DFT results

DFT-HSE06 run on monoclinic SrAl₂O₄ (strontium aluminate) [P2₁/m, no. 11] finished: calculated band gap = 6.43 eV [expt.: SrAl2O4 (P21): optical gap = 6.5 eV (onset of fundamental absorption in VUV spectra)]
DFT-HSE06 run on orthorhombic InGaBi₂ [Pmm2, no. 25] finished: density of states within about 0.2 eV of the Fermi level = 0.354 states/eV per atom
HSE03+SOC run on cubic TiTaCr₄ [F-43m, no. 216], (110) biaxial strain, ε = -1% finished: calculated band gap = 0.00 eV
HSE12+SOC run on Pt7Cu [Fm-3m] finished: calculated band gap = 0.00 eV
r²SCAN+D3(BJ) run on tetragonal LiAuAl₂S₄ [I-4, no. 82] finished: lowest optical phonon at the zone centre (negative if imaginary) = 24.71 cm⁻¹, mean electronic relative permittivity = 5.300, long-wavelength refractive index (mean over directions) = 2.302, birefringence (extraordinary less ordinary index) = -0.073
DFT (LDA) run on tetragonal Hg₃Zn₂Te₅ [I-4m2, no. 119], uniaxially strained by +2.4% along [001], zero transverse strain finished: energy relative to the unstrained cell = 3.462 meV/atom, uniaxial stress, positive in tension = 1.473 GPa
DFT-HSE06 run on phi-AgIn₂ [I4/mcm, no. 140] finished: energy of formation = -0.05 eV per atom
DFT-PBEsol run on trigonal HfZrInN [P-3m1, no. 164] finished: density of states within about 0.2 eV of the Fermi level = 0.378 states/eV per atom, shear modulus (Hill average) = 90.65 GPa, Young's modulus (Hill average) = 226.6 GPa, elastic constant C11 = 268.4 GPa, elastic constant C12 = 77.06 GPa, elastic constant C13 = 105.3 GPa
DFT-PBEsol run on orthorhombic CuSiSO₂ [Pmc2₁, no. 26], at a pressure of 4 GPa (remark: doubtful) finished: net moment = 0.09 μB per atom
DFT-PBEsol run on La4Zr [R-3m], at 2 GPa finished: lowest optical phonon at the zone centre (negative if imaginary) = 27.32 cm⁻¹
evGW0@r²SCAN run on Hf3PtS7Te [R3m] finished: calculated smallest direct gap = 1.577 eV
SevenNet-0+D3(BJ) (machine-learned potential) run on Pb2GeSiO8 [C2/m] (remark: without LO-TO splitting) finished: top optical phonon = 775 cm⁻¹
DFT (LDA) run on Cu2ZnSnS3Se [P1] (remark: doubtful: the gap is so narrow that the bands may be crossed or inverted) finished: calculated band gap = 0.03 eV
DFT-PBEsol run on ZrTaIrSi2 [F222] finished: volume = 16.4 Å³ per atom
MACE-MPA-0 (machine-learned potential) run on orthorhombic BaY₂O₄ (barium yttrium oxide) [Cmcm, no. 63] finished: energy of formation = -3.37 eV per atom
BLYP run on trigonal MgPbZnSe₃ [P3m1, no. 156] (remark: doubtful) finished: hole mass (harmonic mean over directions) = 1.158 m_e
DFT-PBEsol run on rhombohedral Al₇P₅Sb₂ [R3m, no. 160] finished: shear modulus (Hill average) = 36.87 GPa, Young's modulus (Hill average) = 94.62 GPa, elastic constant C11 = 125.3 GPa, elastic constant C12 = 47.91 GPa, elastic constant C13 = 40.65 GPa, elastic constant C33 = 145.5 GPa
PET-OMAD-S (machine-learned potential) run on SrMo2Si2C [P4/mmm], +3.6% shear strain between [100] and [001] finished: energy relative to the unstrained cell = 5.581 meV/atom, shear stress = 3.027 GPa
DFT (LDA) run on orthorhombic Cu₂ZnSiS₂Se₂ [Fmm2, no. 42], (001) biaxial strain, ε = -3% (remark: without LO-TO splitting) finished: top optical phonon = 483 cm⁻¹
rMS-RPBEl run on tetragonal Ca₃AsIBr₂ [P4/mmm, no. 123] finished: calculated smallest direct gap = 1.915 eV
vdW-DF-cx run on monoclinic YAgSe₂ [C2, no. 5] finished: energy of formation = -1.24 eV per atom
PET-OMAD-S (machine-learned potential) run on cubic Nb₂MoRu [Fm-3m, no. 225] finished: volume = 15.8 Å³ per atom
DFT (LDA) run on RbKF2 [R-3m] finished: energy of formation = -2.87 eV per atom
DFT-HSE06 run on rhombohedral HgGa₄P₄Se [R3m, no. 160], (0001) biaxial strain, ε = +0.75% finished: lowest optical phonon at the zone centre (negative if imaginary) = 28.22 cm⁻¹
r²SCAN+D4 run on orthorhombic KNa₂H₃ [Immm, no. 71] finished: volume = 17.0 Å³ per atom
TM run on monoclinic KAgAsCl₆ [C2, no. 5] finished: energy of formation = -0.90 eV per atom
PET-MAD-S 1.6 (machine-learned potential) run on YSc4InN6 [Pm] finished: shear modulus (Hill average) = 132.4 GPa, Young's modulus (Hill average) = 318.1 GPa, highest zone-centre vibration of the computed cell = 646.6 cm⁻¹, energy of mixing from Sc5InN6 and Y5InN6 in the P2/m structure = 28.69 meV/atom, Poisson's ratio (Hill average) = 0.201, longitudinal speed of sound in a polycrystal = 8.136 km/s
MS-PBEl run on orthorhombic YPd₃Au₂ [Cmmm, no. 65] finished: volume = 18.5 Å³ per atom
r²SCAN+SOC run on hexagonal SrCuSb [P6₃/mmc, no. 194] finished: density of states within about 0.4 eV of the Fermi level = 0.208 states/eV per atom
r²SCAN+rVV10+SOC run on orthorhombic CoB (cobalt monoboride) [Cmcm, no. 63] finished: volume = 7.6 Å³ per atom [expt.: CoB (Pnma): volume = 7.86 Å³/atom (diffraction)]
SCAN run on trigonal Ti₂Ru [P-3m1, no. 164] finished: volume = 15.1 Å³ per atom
HISS+SOC run on tetragonal Hf₂Ge [I4/mcm, no. 140], ε_[100] = +4.5%, uniaxial (remark: doubtful) finished: density of states within about 0.2 eV of the Fermi level = 0.292 states/eV per atom